Benchmark for body-centered orthorhombic BeH2

Volume: calculated: PBE0 7.77 Å³/atom; r²SCAN+D3 7.51 Å³/atom; RPBE 8.62 Å³/atom; r2SCAN 7.79 Å³/atom; MS2 7.66 Å³/atom; revTPSS 7.79 Å³/atom; PBE 7.89 Å³/atom; HSE06 7.78 Å³/atom; LDA 6.98 Å³/atom; PBEsol 7.32 Å³/atom; BLYP 8.81 Å³/atom; vdW-DF-cx 7.65 Å³/atom; PET-MAD (a learned potential that was trained on r²SCAN), at its own relaxed structure and not DFT's 7.81 Å³/atom; LAK 8.09 Å³/atom | expt.: 8.09 Å³/atom (diffraction)